formula, symmetry, method, calculated E_gap [eV], experiment
CuP2, P21/c, GLLB-SC, 1.54, band gap 1.55 eV (optical absorption edge at room temperature)